{"formula": "orthorhombic ordered In0.5Al0.5Sb", "sg": "Pmn2_1", "case": "neutral antisite Sb on the Al sublattice, 32-atom supercell, referenced to the pure elements", "xc": "PET-OMat-S (machine-learned potential)", "formation energy [eV]": 1.3}
{"formula": "monoclinic Bi3SbS2Te3Se", "sg": "Cm", "xc": "r²SCAN+D3(BJ)", "volume [Å³ per atom]": 30}
{"formula": "GeSb2Te4", "sg": "R3m", "case": "sheet, 2 layers", "xc": "r²SCAN+rVV10", "remark": "doubtful", "ionization potential [eV]": 5.2}
{"formula": "hexagonal BN", "sg": "P-6m2", "case": "two-dimensional crystal, number of layers: 3", "xc": "LDA (VWN)", "calculated smallest direct gap [eV]": 4.412, "experimental value": "BN (hexagonal (layered), P63/mmc): smallest direct gap 6.42 eV (film, 300 K, photocurrent excitation spectroscopy)"}
{"formula": "tetragonal LaCrAsS", "sg": "P4/nmm", "case": "neutral antisite As on the Cr sublattice, periodic cell with 32 atoms", "xc": "DFT (PBEsol)", "mean outward shift of the defect site's first shell of neighbours [Å]": 0.281, "largest shift of a host atom [Å]": 0.697}
{"formula": "bridgmanite (MgSiO3)", "case": "(001)-oriented surface, 7.1 Å thick film", "xc": "DFT (PBEsol)", "calculated smallest direct gap [eV]": 3.446, "experimental value": "bulk MgSiO3 (enstatite, Pbca): band gap 8.8 eV (300 K, normal-incidence specular reflectance)"}
{"formula": "rhombohedral lanthanum aluminum hydride LaAlH6", "sg": "R-3m", "case": "(11-20)-oriented surface, 6.4 Å thick film", "xc": "DFT (PBE)", "ionization potential [eV]": 5.4}
{"formula": "β-BeO", "xc": "r2SCAN meta-GGA", "calculated widest gap near the Fermi level [eV]": 8.048, "calculated gap between filled and empty levels [eV]": 8.048, "experimental value": "BeO (P63mc): band gap 10.59 eV (ground-state structure, not zinc-blende; at Γ)"}
{"formula": "rhombohedral InB3P2Sb2", "sg": "R3m", "case": "(11-20)-oriented surface, 7.4 Å thick film", "xc": "PBE+D3(BJ)", "electron affinity [eV]": 4.3}
{"formula": "fluorite-type Al2Cu", "xc": "SCAN", "density of states within about 0.4 eV of the Fermi level [states/eV per atom]": 0.265}
{"formula": "HfGeO4", "sg": "Cmmm", "case": "In substituting for Ge, 1 in 4", "xc": "PET-OMat-S (machine-learned potential)", "substitution energy [eV]": 1.5}
{"formula": "cubic chromium rhenium oxide CrReO4", "sg": "P-43m", "xc": "r2SCAN meta-GGA", "lattice constant a [Å]": 4.376}
{"formula": "beta-V2O5", "sg": "P2_1/m", "case": "two-dimensional crystal, number of layers: 2", "xc": "optB88-vdW", "mean electron effective mass [electron masses]": 0.69}
{"formula": "monoclinic Ni3Se4", "case": "(001)-oriented surface, 15.8 Å thick film", "xc": "DFT (PBEsol)", "density of states within about 0.2 eV of the Fermi level [states/eV per atom]": 0.641}
{"formula": "silver chloride AgCl", "case": "(001) surface slab, roughly 11 angstroms thick", "xc": "PBE0@PBE", "calculated band gap [eV]": 3.3}
{"formula": "orthorhombic gallium aluminum nitride GaAl2N3", "sg": "Imm2", "case": "(010)-oriented surface, 14.1 Å thick film", "xc": "DFT (PBEsol)", "electron affinity [eV]": 3.4}
{"formula": "CdI2-type HfSe2", "case": "Nb substitutional on Hf, site fraction 1/9", "xc": "PBE+D3(BJ)", "lattice constant a [Å]": 3.681, "lattice constant c [Å]": 6.077, "mean distance from the doped site to its 6 nearest neighbours [Å]": 2.620, "change in volume per atom [%]": -2.181}
{"formula": "tetragonal BaSrAlNbO6", "sg": "I4/mmm", "xc": "SevenNet-l3i5 (machine-learned potential)", "highest zone-centre vibration of the computed cell [cm⁻¹]": 850.8}
{"formula": "rh-In2O3", "case": "(0001)-oriented surface, 4.8 Å thick film", "xc": "DFT (PBEsol)", "ionization potential [eV]": 5.6, "experimental value": "In2O3 (Ia-3): ionisation energy 8.15 eV"}
{"formula": "PdNiSi2", "sg": "P21/m", "case": "(001) surface, 17.8 Å film", "xc": "r2SCAN meta-GGA", "work function [eV]": 4.7}
{"formula": "TiMoN", "sg": "P3m1", "xc": "DFT (PBE)", "density of states within about 0.4 eV of the Fermi level [states/eV per atom]": 0.459}
{"formula": "K2PdCl4", "sg": "P4/mmm", "case": "neutral K vacancy, under +0.75% of biaxial strain in the (001) plane, 28-atom cell", "xc": "DFT (PBEsol)", "mean outward shift of the defect site's first shell of neighbours [Å]": 0.072, "largest shift of a host atom [Å]": 0.174}
{"formula": "B1 CdSe", "case": "(001)-oriented surface, 17.2 Å thick film", "xc": "PW91", "remark": "doubtful", "density of states within about 0.2 eV of the Fermi level [states/eV per atom]": 0.199}
{"formula": "monteponite (CdO)", "xc": "r2SCAN meta-GGA", "bulk modulus [GPa]": 148, "experimental value": "bulk modulus 150 GPa (powder, high-pressure X-ray diffraction)"}
{"formula": "monoclinic barium tin sulfide BaSnS2", "sg": "P2_1/c", "case": "(010)-oriented surface, 5.9 Å thick film", "xc": "AM05", "calculated band gap [eV]": 2.0, "experimental value": "bulk BaSnS2 (monoclinic, P21/c): band gap 2.4 eV"}
{"formula": "trigonal ordered CdSe0.5Te0.5", "sg": "P3m1", "case": "(11-20)-oriented surface, 6.6 Å thick film", "xc": "DFT (PBEsol)", "ionization potential [eV]": 5.6}
{"formula": "Zr2InC MAX phase", "case": "neutral B at an interstitial site, 32-atom supercell, referenced to the pure elements", "xc": "PET-OMAD-S (machine-learned potential)", "formation energy [eV]": 1.4}
{"formula": "monoclinic As2Se3", "sg": "C2/m", "case": "two-dimensional crystal, number of layers: 2", "xc": "PBE+D3(BJ)", "electron affinity [eV]": 4.4}
{"formula": "orthorhombic NbAsO5", "sg": "Pnma", "xc": "HSE06@PBE", "calculated band gap [eV]": 4.4}
{"formula": "MgZnSSe", "sg": "P3m1", "xc": "HSE06 hybrid DFT", "calculated widest gap near the Fermi level [eV]": 2.958, "calculated gap between filled and empty levels [eV]": 2.958}
{"formula": "monoclinic In2Te2S", "sg": "Cm", "xc": "MACE-MPA-0 (machine-learned potential)", "formation energy [eV per atom]": -0.4}
{"formula": "HfSTe", "case": "two-dimensional crystal", "xc": "DFT (PBE)", "remark": "doubtful", "work function [eV]": 4.6}